Formula & Space group & Functional & Average volume per atom [Å³/atom] & observed \\
\hline
corundum-type Mg$_{4}$Ta$_{2}$O$_{9}$ & P$\bar{3}$c1 & r2SCAN+rVV10 & 11 & volume = 10.82 Å³/atom (diffraction) \\
GeSb2Te4 & R3m & optB86b-vdW & 31 & - \\
lithium copper boride Li2CuB & P-3m1, trigonal & r2SCAN+rVV10 & 12 & - \\
tetragonal PdAsH & P4$_{2}$/mmc & r2SCAN meta-GGA & 14 & - \\